Calculated properties

DFT-LDA run on InPd [P6₃/mmc] finished: E_form = -0.46 eV atom⁻¹ [experiment: InPd (Pm-3m): formation enthalpy -122.8 kJ/mol (powder, 320 K, liquid-tin solution calorimetry)]
r2SCAN meta-GGA run on HgHfPd [P4/nmm] finished: E_form = -0.40 eV atom⁻¹
PET-OMAD-S (machine-learned potential) run on HfMgSb [P4/nmm] finished: E_form = -0.46 eV atom⁻¹
DFT (PBEsol) run on TiW₃C₂Si₂ [P3m1] finished: E_form = -0.28 eV atom⁻¹
RPA@r2SCAN run on Zn₃Hf [Pm3̄m] finished: E_form = -0.16 eV atom⁻¹
DFT (PBEsol) run on La₆As₃PSe₂ [C2] finished: E_form = -1.76 eV atom⁻¹
GAM run on GaBa₂O₃Br [P4/nmm] (remark: doubtful: it includes the strain energy of another functional's geometry) finished: E_form = -2.07 eV atom⁻¹
MS1 run on HfRb₂FBr₅ [I4mm] finished: E_form = -2.07 eV atom⁻¹
r2SCAN meta-GGA run on Y₄Se₃SCl₄ [Fmm2] (remark: doubtful: it includes the strain energy of another functional's geometry) finished: E_form = -2.42 eV atom⁻¹
DFT-LDA run on Cd₄SSe₂Te [R3m] finished: E_form = -0.42 eV atom⁻¹
PET-MAD-S 1.6 (machine-learned potential) run on CuSr₂ [I4/mcm] finished: E_form = 0.08 eV atom⁻¹
DFT (PBEsol) run on AlRhZrMg [F4̄3m] finished: E_form = -0.58 eV atom⁻¹
DFT (PBEsol) run on CoFeCaP₂ [I4̄m2] finished: E_form = -0.96 eV atom⁻¹
DFT (PBEsol) run on W₂NbHfC₄ [Cmmm] finished: E_form = -0.34 eV atom⁻¹
r2SCAN meta-GGA run on TlYSSe [P6̄m2] finished: E_form = -1.69 eV atom⁻¹
r2SCAN meta-GGA run on In2Al2AsBi3 [P3m1] finished: E_form = -0.10 eV atom⁻¹
PET-MAD-S 1.6 (machine-learned potential) run on LuAgF4 [P4/mmm] finished: E_form = -3.32 eV atom⁻¹
PET-OMat-S (machine-learned potential) run on Cu₃PtTa₂ [R3̄m] finished: E_form = -0.06 eV atom⁻¹
DFT-LDA run on Cs₆OTe₂ [Fm3̄m] finished: E_form = -1.20 eV atom⁻¹
DFT-LDA run on Co₃Mn₃Zr₃SiGe₂ [Imm2] (remark: doubtful: it includes the strain energy of another functional's geometry) finished: E_form = -0.34 eV atom⁻¹
rVV10 run on Sn2TiTe6 [C2/m] finished: E_form = -0.26 eV atom⁻¹
r2SCAN meta-GGA run on TaMoRuPt [Pmmm] finished: E_form = -0.38 eV atom⁻¹
r2SCAN+D3(BJ) run on ScZr2PdCu2Al3 [Amm2] finished: E_form = -0.61 eV atom⁻¹
LDA+SOC run on AlCdRhIr [F4̄3m] finished: E_form = -0.40 eV atom⁻¹
PET-OMAD-S (machine-learned potential) run on Hf4GeC3 [Pm-3m] finished: E_form = -0.54 eV atom⁻¹
DFT (PBEsol) run on GaYF₆ [Fm3̄m] finished: E_form = -3.38 eV atom⁻¹
LAK run on ordered CdSe₀.₄Te₀.₆ [R3m] (remark: doubtful: it includes the strain energy of another functional's geometry) finished: E_form = -0.68 eV atom⁻¹
r2SCAN meta-GGA run on layered LiRhO2 [R-3m] finished: E_form = -1.47 eV atom⁻¹
r2SCAN+D3(BJ)-ATM run on TaLa₂LiS₄O₂ [P1] (remark: doubtful: it includes the strain energy of another functional's geometry) finished: E_form = -2.47 eV atom⁻¹
WC run on AgTiZr₂ [P4₂/mmc] (remark: doubtful: it includes the strain energy of another functional's geometry) finished: E_form = -0.01 eV atom⁻¹
SCAN run on Ta₂AlLuO₈ [P2/m] (remark: doubtful: it includes the strain energy of another functional's geometry) finished: E_form = -3.30 eV atom⁻¹
DFT (PBEsol) run on ordered AlAs₀.₅Sb₀.₅ [P4/nmm] finished: E_form = 0.02 eV atom⁻¹